Simulation summary

Compound  Space group  Case  Theory  Remark  Result  experiment
HfZrCN  P3m1  -  GGA-PBE  -  elastic constant C13 94.70 GPa; elastic constant C33 528.0 GPa; elastic constant C44 111.1 GPa  -
MoTaV<sub>2</sub>Si<sub>4</sub>  Pmm2  -  GGA-PBEsol  -  density of states within about 0.4 eV of the Fermi level 0.611 states/eV per atom  -
RuNi2Si6  Immm  -  GGA-PBEsol  -  volume 14 Å³/atom  -
B1 strontium selenide (110) surface  -  6.6-Å-thick slab  SevenNet-l3i5 (machine-learned potential)  -  surface energy 0.8 J/m2  -
ordered MoVSe<sub>1.5</sub>Te<sub>2.5</sub>  Pm  2D form, number of layers: 2  PBE+D3(BJ)  -  density of states within about 0.2 eV of the Fermi level 0.500 states/eV per atom  -
CSi<sub>3</sub>  R3m  -  MACE-MPA-0 (machine-learned potential)  -  volume 15 Å³/atom  -
Al4P3As  Pm  neutral Al-on-P antisite (site 1 of 3), 32-atom cell  r²SCAN  -  net spin moment of the cell 1.999 μB; largest spin moment on one atom 0.182 μB  -
InZnScO<sub>4</sub> (11-20) surface  R3m  3.4-Å-thick slab  GGA-PBE  -  electron affinity 3.2 eV  -
AuAl  P21/m  -  MACE-MPA-0 (machine-learned potential)  doubtful  formation energy -0.4 eV/atom  AuAl (phase not stated): formation enthalpy -77.4 kJ/mol (assumed ordered)
Ga2CS  R3m  -  PBE+D3(BJ)  -  lattice constant a 3.515 Å; lattice constant c 18.39 Å  -
Al<sub>2</sub>Zr<sub>5</sub>C<sub>3</sub>  R-3m  -  GGA-PBEsol  -  density of states within about 0.4 eV of the Fermi level 0.350 states/eV per atom  -
CsRbSnClI5  Imm2  -  GGA-PBE  doubtful: the cell and its end members may not have kept one structure  energy of mixing from Cs2SnClI5 and Rb2SnClI5 in the I4mm structure 0.369 meV/atom  -
Ga3PAsSb  P3m1  (11-20) surface, 4.1 Å film  GGA-PBEsol  -  electron affinity 3.8 eV  -
Pd<sub>2</sub>WTiSi<sub>4</sub>  P4/mmm  V<sub>W</sub> (q = 0) center, 32-atom supercell, referenced to the pure elements  GGA-PBEsol  -  formation energy 0.8 eV  -
WSSe  P-3m1  -  PBE0@PBE  -  calculated band gap 1.8 eV  WSSe (P3m1): optical gap 1.84 eV (film, 1 layer, photoluminescence band centre)
NbSiAs  P4/nmm  -  GGA-PBE  -  density of states within about 0.2 eV of the Fermi level 0.196 states/eV per atom  -